{"formula": "Al4Ga4N7As", "sg": "Pm", "case": "at 1.5 GPa", "xc": "PBE+D3", "calculated energy gap [eV]": 0.0}
{"formula": "Ga2AlP3", "sg": "P3m1", "case": "-1.2% uniaxial strain along [1-100]", "xc": "GW (G₀W₀@PBE)", "calculated energy gap [eV]": 2.0}
{"formula": "AlB2-type TiB2", "sg": "P6/mmm", "experiment": "shear modulus = 241 GPa (ceramic, ultrasonic velocity), Young's modulus = 560 GPa (ceramic, >95% dense), C11 = 690 GPa (hexagonal, single crystal, 298 K), C12 = 48 GPa (single crystal, dynamic resonance), C13 = 93 GPa (single crystal, dynamic resonance)", "xc": "DFT (PBE)", "D(EF) [states/eV per atom]": 0.142, "G_VRH [GPa]": 257.6, "polycrystalline Young's modulus (Hill) [GPa]": 576.9, "C11 [GPa]": 649.8, "C12 [GPa]": 67.50, "C13 [GPa]": 102.1}
{"formula": "MoW", "sg": "Cmme", "case": "-0.75% biaxial strain in the (001) plane", "xc": "SevenNet-0 (machine-learned potential)", "atomic volume [A^3/atom]": 16}
{"formula": "NbTaO5", "sg": "P2/m", "case": "-1.5% uniaxial strain along [010]", "xc": "SevenNet-l3i5 (machine-learned potential)", "energy relative to the unstrained structure [meV atom⁻¹]": 1.095, "uniaxial stress (+ tensile, − compressive) [GPa]": -1.323}
{"formula": "CrTiN2", "sg": "P4/mmm", "xc": "DFT-LDA", "density of states N(E) averaged over approximately EF ± 0.4 eV [states/eV per atom]": 0.598, "electron spin polarization in an energy window around EF [%]": 25.86, "largest single-site spin moment (m_max) [μ_B]": 2.100}
{"formula": "8H-SiC", "sg": "P63mc", "case": "-4.5% uniaxial strain along [0001], other dimensions held", "experiment": "unstrained SiC (6H, P63mc): hole mass = 1 m_e (single overall value)", "xc": "r2SCAN meta-GGA", "hole eff. mass (directional harmonic avg.) [m0]": 0.520, "energy relative to the unstrained structure [meV atom⁻¹]": 40.07, "uniaxial stress (+ tensile, − compressive) [GPa]": -28.43}
{"formula": "rutile GeO2", "experiment": "volume = 9.23 Å³/atom (diffraction)", "xc": "r2SCAN meta-GGA", "atomic volume [A^3/atom]": 9}
{"formula": "HfZrS2Se2", "sg": "Pm", "case": "+0.8% uniaxial strain along [010]", "xc": "PBE+D3(BJ)", "a-axis lattice constant [Å]": 5.895, "unit cell dimension b [Å]": 3.707, "lattice parameter c [Å]": 6.344, "density [g/cm3]": 5.891, "mean nearest-neighbour (NN) spacing [Å]": 2.582, "minimum distance from Zr to its nearest neighbors [Å]": 2.553}
{"formula": "SeMoO6", "case": "nanosheet", "xc": "DFT (PBEsol)", "mean nearest-neighbour (NN) spacing [Å]": 1.728, "thickness between the outermost atoms [Å]": 6.700, "a-axis lattice constant [Å]": 3.523, "unit cell dimension b [Å]": 3.839, "⟨d⟩ from the Se site to its 5 NNs [Å]": 1.907}
{"formula": "GeSi3", "sg": "P3m1", "case": "+2% biaxial strain in the (10-10) plane, other dimensions held", "xc": "PET-OMat-S (machine-learned potential)", "energy relative to the unstrained structure [meV atom⁻¹]": 9.872, "half-trace of the in-plane stress tensor (compression negative) [GPa]": 3.649}
{"formula": "SnCu6Sb", "sg": "Pmm2", "case": "+1.5% uniaxial strain along [001]", "xc": "DFT (PBE)", "remark": "doubtful", "energy relative to the unstrained structure [meV atom⁻¹]": 0.714}
{"formula": "Pt6Ge2Si", "sg": "P-62m", "case": "-1% uniaxial strain along [1-100]", "xc": "DFT-LDA", "a-axis lattice constant [Å]": 6.545, "lattice parameter c [Å]": 3.539, "density [g/cm3]": 16.87, "mean nearest-neighbour (NN) spacing [Å]": 2.459, "minimum distance from Ge to its nearest neighbors [Å]": 2.430, "maximum first-shell Ge–neighbour separation r_max [Å]": 2.740}
{"formula": "CuNiCo", "sg": "P3m1", "xc": "DFT (PBE)", "density of states N(E) averaged over approximately EF ± 0.2 eV [states/eV per atom]": 1.121, "mean magnitude of the group velocity on the Fermi surface [10⁵ m/s]": 2.909, "electron spin polarization in an energy window around EF [%]": -69.03, "largest single-site spin moment (m_max) [μ_B]": 1.651}
{"formula": "LiGaS2", "sg": "P-3m1", "case": "+1.5% biaxial strain in the (0001) plane", "experiment": "unstrained LiGaS2 (Pna21): density = 2.94 g/cm³ (calculated X-ray density)", "xc": "DFT (PBEsol)", "a-axis lattice constant [Å]": 3.568, "lattice parameter c [Å]": 5.987, "density [g/cm3]": 3.542, "mean nearest-neighbour (NN) spacing [Å]": 2.511, "minimum distance from S to its nearest neighbors [Å]": 2.473, "maximum first-shell S–neighbour separation r_max [Å]": 2.623}
{"formula": "willemite-II Si3N4", "xc": "DFT (PBEsol)", "relative energy E_rel (reference: P63/m structure) [meV atom⁻¹]": 84.00}
{"formula": "Ru4GeSi3", "sg": "R3", "case": "+1.5% uniaxial strain along [0001]", "xc": "HSE06@PBE", "remark": "doubtful: the step to a band edge, which was taken from another method's bands, may not hold here", "calculated energy gap [eV]": 0.3}
{"formula": "ZnGaCu", "sg": "Pmmm", "xc": "PET-OMAD-S (machine-learned potential)", "remark": "without LO-TO splitting", "highest optical phonon frequency at Γ [1/cm]": 262}
{"formula": "Al2Se3", "sg": "Cc", "experiment": "band gap = 3.1 eV (α, monoclinic)", "xc": "GW (G₀W₀@PBE)", "calculated energy gap [eV]": 3.2}
{"formula": "Ga2CdO4", "sg": "I-4", "case": "at 4 GPa", "experiment": "Ga2CdO4 (Fd-3m) at ambient pressure: band gap = 3.5 eV (powder, diffuse reflectance)", "xc": "PBE0@PBE", "calculated energy gap [eV]": 4.2}
{"formula": "Pd4Ba2PSb3", "sg": "P4mm", "xc": "PET-OMat-S (machine-learned potential)", "atomic volume [A^3/atom]": 25}
{"formula": "SiNbAlC", "sg": "P-3m1", "xc": "DFT (PBEsol)", "atomic volume [A^3/atom]": 13}
{"formula": "Ge3Si7", "sg": "R3m", "case": "-1.6% biaxial strain in the (010) plane", "xc": "PET-OMAD-S (machine-learned potential)", "atomic volume [A^3/atom]": 20}
{"formula": "CuCoZr2", "sg": "Pm", "xc": "DFT-LDA", "density of states N(E) averaged over approximately EF ± 0.2 eV [states/eV per atom]": 0.901, "mean magnitude of the group velocity on the Fermi surface [10⁵ m/s]": 2.320}
{"formula": "InBSeF4", "sg": "F-43m", "xc": "SevenNet-l3i5 (machine-learned potential)", "atomic volume [A^3/atom]": 15}
{"formula": "Hf2ScKO6", "sg": "Amm2", "case": "at 2.5 GPa", "xc": "DFT (PBEsol)", "atomic volume [A^3/atom]": 13}
{"formula": "YInAl2O6", "sg": "P-3m1", "xc": "DFT (PBEsol)", "atomic volume [A^3/atom]": 11}
{"formula": "Ni2NbSc", "sg": "Pm", "case": "+3% uniaxial strain along [001]", "xc": "DFT (PBE)", "a-axis lattice constant [Å]": 3.062, "unit cell dimension b [Å]": 4.118, "lattice parameter c [Å]": 5.240, "density [g/cm3]": 6.856, "mean nearest-neighbour (NN) spacing [Å]": 2.598, "minimum distance from Ni to its nearest neighbors [Å]": 2.586}
{"formula": "α-quartz SiO2", "sg": "P3221", "case": "+2% biaxial strain in the (0001) plane", "xc": "DFT (PBE)", "perpendicular strain ε⊥ along the (0001) normal [%]": -0.422}
{"formula": "SnZnLi2Se4", "sg": "I-4", "experiment": "SnZnLi2Se4 (Pc): band gap = 2.0 eV (powder, diffuse reflectance)", "xc": "GLLB-SC", "calculated min. direct gap [eV]": 2.759}
{"formula": "B2 GaRu", "experiment": "volume = 13.64 Å³/atom (diffraction)", "xc": "DFT-LDA", "atomic volume [A^3/atom]": 13}
{"formula": "rock-salt BN", "experiment": "BN (cubic, F-43m): Poisson's ratio = 0.15", "xc": "DFT (PBEsol)", "νH": 0.168}